At the BSE on r²SCAN level, (BF3)(PF3) (P1) shows a linear dichroism of the P K edge of 1.88 Mb and a depth of the P K edge's first peak under the conduction band by the Bethe-Salpeter equation of 7.0 eV.
At the r²SCAN+rVV10 level, DyHS (P63/mmc) (remark: 4f levels left out) shows a calculated Kane energy of the transition across the least direct gap of 0.00 eV.
According to HSE06+D3, In₃GaSb₄ (I-42m, No. 121) has a volume of 31.8 Å³ per atom.
According to HSE06, SiP₆SeCl₂ (P2₁/c, No. 14) has a calculated least direct gap of 0.91 eV and a calculated band gap with spin-orbit coupling of 0.91 eV.
When BeI2 (Ibam) is measured, the volume is 34.29 Å³/atom (diffraction). According to HSE06+D3, beryllium iodide (Ibam, No. 72) has a volume of 31.9 Å³ per atom.
At the r2SCAN level, L12 Cu₃Au shows a density of 12.36 g/cm³, an energy above competing phases of -10 meV/atom, a cohesive energy of 3.82 eV/atom and a states at Fermi level of 0.26 per eV per atom.
At the r²SCAN+rVV10 level, zinc antimonite (C2/m, No. 12) shows a density of 5.58 g/cm³, an energy above competing phases of 161 meV/atom and a cohesive energy of 4.03 eV/atom.
At the r2SCAN level, TmHO (Pnma) shows a volume of 11.7 Å³ per atom.
According to r²SCAN+U, CuBe4O5 (P42/mmc) has a volume of 7.6 Å³ per atom.
At the r²SCAN+rVV10 level, TaZn₂ (Fd-3m, No. 227) shows a volume of 14.4 Å³ per atom.
At the r2SCAN level, Zn₃GaAl₄ (P3m1, No. 156) shows a spin polarisation of the current, negative for the minority spin of 0.00 %, a lowest plasma frequency of any direction of 8.46 eV, a highest plasma frequency of any direction of 8.84 eV, a resistivity times mean free path of 8.7 10⁻¹⁶ Ω m², a resistivity times mean free path, along the best axis of 8.6 10⁻¹⁶ Ω m² and a resistivity times mean free path, along the worst axis of 8.8 10⁻¹⁶ Ω m².
According to r2SCAN, CoNiSi₄ (P4/mmm, No. 123) has a phonon-limited resistivity at 300 K along the best direction in r2SCAN, with any correction for spin-orbit coupling of 6.10 μΩ cm.
According to r2SCAN, Li6Ni3In5GaO15 (C2/c) has a formation energy of -1.80 eV per atom.
According to r²SCAN+rVV10, MgAu2SiTe4 (I-42m) has a formation energy of -0.21 eV per atom.
According to r2SCAN, ReRuOsB6 (Ama2) has a volume of 9.0 Å³ per atom.
According to the Boltzmann equation for a metal (on r²SCAN's electron-phonon coupling, with PBEsol's spin-orbit correction), Ni₂PtSn₄ (R-3m, No. 166) (spin-orbit: if heavy) has a phonon-limited resistivity at 300 K in r2SCAN, with any correction for spin-orbit coupling of 7.95 μΩ cm, a phonon-limited resistivity at 300 K along the best direction of 6.29 μΩ cm, a ratio of the highest to the lowest resistivity by direction of 2.66, a mean free path of electrons at 300 K in r2SCAN, with any correction for spin-orbit coupling of 16.2 nm, a Drude lifetime of the electrons at 300 K in r2SCAN, with any correction for spin-orbit coupling of 16.9 fs and a resistivity at 300 K of a square wire 8 nm wide in r2SCAN, with any correction for spin-orbit coupling of 17.5 μΩ cm.
According to r²SCAN+rVV10, LiScS2 (P63mc) has a net magnetic moment of 0.00 μB per atom.
At the r2SCAN level, the (211) surface of Zr3W4N12 (P4/nbm) (remark: may be polar) shows a surface energy of 1.29 J/m².
According to r2SCAN, the (017) surface of Sr3AgHClF3 (Imm2) (remark: may be polar) has a surface energy of 0.43 J/m².
According to r2SCAN, CuCdZnAlTe₄ (Pc, No. 7) has a net magnetic moment of 0.00 μB per atom.
At the r2SCAN level, Sr₂HgGe (Fm-3m, No. 225) (temperature: 300) shows a lattice thermal conductivity in its best direction at 300 K by the Boltzmann equation in r2SCAN of 0.94 W/(m K), a mean lattice thermal conductivity with one isotope of each element at 300 K by the Boltzmann equation in r2SCAN of 0.95 W/(m K), a share of the heat-carrying phonons' scattering that is by four-phonon collisions at 300 K by the Boltzmann equation in r2SCAN of 10.8 %, a free path beyond which half of the heat is carried at 300 K by the Boltzmann equation in r2SCAN of 3.8 nm, a lattice thermal conductivity along a at 300 K by the Boltzmann equation in r2SCAN of 0.94 W/(m K) and a lattice thermal conductivity along b at 300 K by the Boltzmann equation in r2SCAN of 0.94 W/(m K).
At the r2SCAN level, Li₉O₄ (P-31m, No. 162) shows a bulk modulus of 73 GPa.
According to r2SCAN, the (011) face of phosphorus oxynitride (Cc, No. 9) (remark: may be polar) has a surface energy of 1.66 J/m².
At the strained cells' levels (r²SCAN, without spin-orbit coupling) level, Cu2SiTe3 (Pnma) (temperature: 900, bands: hse06, carriers: holes, doping: 19) shows a holes' deformation potential of 2.5 eV.